First-principles data

GaInAsSb (P3m1) by PET-MAD-S 1.6 (machine-learned potential) → volume per atom 28.7 Å³ per atom
Ti2HfCN2 (#156) by PBE → density of states within about 0.4 eV of the Fermi energy 0.341 states/eV per atom
TiAs (titanium monoarsenide) (#194) by PBEsol → density of states within about 0.2 eV of the Fermi energy 0.454 states/eV per atom
VW (#221) by PBE → density of states within about 0.4 eV of the Fermi energy 0.770 states/eV per atom
Ti2GeSi (#123), under 8 GPa by LDA (VWN) → calculated energy band gap 0.00 eV
K2NiF4-type distrontium titanate, (100) plane strained biaxially by -0.75% by PBEsol (remark: without LO-TO splitting) → ω_max(Γ) 572 cm⁻¹ [experiment: unstrained Sr2TiO4 (I4/mmm): highest zone-centre phonon = 578 cm⁻¹ (powder, Raman)]
Ga4Se3S (#156), (0001) plane strained biaxially by -3.6% by PBE+D3(BJ) → strain energy 24.96 meV/atom, ⟨σ_∥⟩ (tension positive) -4.856 GPa
Ru2CoNiAl4 (R-3m) by MS2 (remark: doubtful: it includes the strain energy of another functional's geometry) → formation enthalpy -0.69 eV per atom
Hf2ZrSiO8 (#160) by r²SCAN (remark: doubtful) → hole eff. mass (directional harmonic avg.) 7.659 m_0
Ruddlesden-Popper Sr2ZrO4 (#139), (001) plane strained biaxially by -4.5% by HSE06@PBE → calculated energy band gap 5.64 eV
VS2 (vanadium(IV) sulfide), free-standing 2D crystal by SevenNet-0 (machine-learned potential) → softest optical mode frequency at q = 0 (negative if unstable) 94.70 cm⁻¹
HfZrAs2I2, free-standing 2D crystal by LDA → softest optical mode frequency at q = 0 (negative if unstable) 41.20 cm⁻¹
CdHgSeTe (P3m1) by PBE → volume per atom 33.4 Å³ per atom
HgBeS2 (#186) by HSE06@PBE → calculated direct band gap 1.822 eV
CsNaPdI2Br4 (#119), under 6 GPa by r2SCAN+D3(BJ)-ATM → volume per atom 27.8 Å³ per atom
RuNiGe2 (#4), (010) plane strained biaxially by +1.5% by PBE → volume per atom 14.0 Å³ per atom